Simulation summary

formula, symmetry, case, theory, remark, result, experiment
CdSb2Se4, No. 12, -, DFT-LDA, -, theoretical widest DOS gap near the Fermi level E_F 0.365 eV; theoretical highest occupied to lowest unoccupied eigenvalue gap 0.365 eV, -
Y3Sc4InN8, No. 160, "Vac_Sc^0 (site 3 of 4), 48 atoms per supercell", HSE, "doubtful: the moment doesn't fit the electron count, so bands are partly filled on this k-mesh", theoretical widest DOS gap near the Fermi level E_F 1.044 eV; theoretical highest occupied to lowest unoccupied eigenvalue gap 0.000 eV; total magnetic moment per cell 2.5 μ_B; highest spin magnetic moment among all atomic sites 0.480 μ_B, -
BaSi4O9, No. 188, "Co_Si (6-fold site), on 1 of 8 sublattice sites", TASK, -, theoretical widest DOS gap near the Fermi level E_F 4.325 eV; theoretical highest occupied to lowest unoccupied eigenvalue gap 0.605 eV, -
rhombohedral BiFeO3, -, -, DSH, -, theoretical widest DOS gap near the Fermi level E_F 4.247 eV; theoretical highest occupied to lowest unoccupied eigenvalue gap 4.247 eV; highest spin magnetic moment among all atomic sites 4.332 μ_B, "ordered moment 4.11 μB (rhombohedrally distorted perovskite, single crystal, for Fe)"
In2AlP2As, No. 156, "Zn_In (site 1 of 4), on 1 of 16 sublattice sites", HSE, -, theoretical widest DOS gap near the Fermi level E_F 1.323 eV; theoretical highest occupied to lowest unoccupied eigenvalue gap 0.000 eV, -
BeCu2Cl4, No. 121, "Cu_i^0, 35 atoms per supercell", CAM-B3LYP, doubtful, theoretical widest DOS gap near the Fermi level E_F 3.880 eV, -
Ruddlesden-Popper Sr2TiO4, -, "Ce_Sr, on 1 of 10 sublattice sites", HSE, -, theoretical widest DOS gap near the Fermi level E_F 2.260 eV; theoretical highest occupied to lowest unoccupied eigenvalue gap 0.000 eV, "undoped Sr2TiO4 (I4/mmm): band gap 3.52 eV (powder, 295 K, diffuse reflectance)"
InGaAlP3, No. 4, -, GW (G0W0 from r2SCAN), -, theoretical widest DOS gap near the Fermi level E_F 2.252 eV; theoretical highest occupied to lowest unoccupied eigenvalue gap 2.252 eV, -
W2Se3Te, No. 187, "Te_Se^0 (site 1 of 3), 36 atoms per supercell", GW (G0W0 from r2SCAN), -, theoretical widest DOS gap near the Fermi level E_F 1.164 eV; theoretical highest occupied to lowest unoccupied eigenvalue gap 1.164 eV, -
Ti2Pt2GeSi, No. 160, -, HSE, -, theoretical widest DOS gap near the Fermi level E_F 1.649 eV; theoretical highest occupied to lowest unoccupied eigenvalue gap 1.649 eV, -
RbAuHgS2, No. 2, "As_S, on 1 of 12 sublattice sites", HSE, -, theoretical widest DOS gap near the Fermi level E_F 1.311 eV; theoretical highest occupied to lowest unoccupied eigenvalue gap 0.917 eV; highest spin magnetic moment among all atomic sites 0.257 μ_B, -
In2AlAs3, No. 4, "Vac_As^0 (next to 1 Al and 3 In), 48 atoms per supercell", GGA-PBEsol, -, theoretical widest DOS gap near the Fermi level E_F 0.738 eV; theoretical highest occupied to lowest unoccupied eigenvalue gap 0.000 eV, -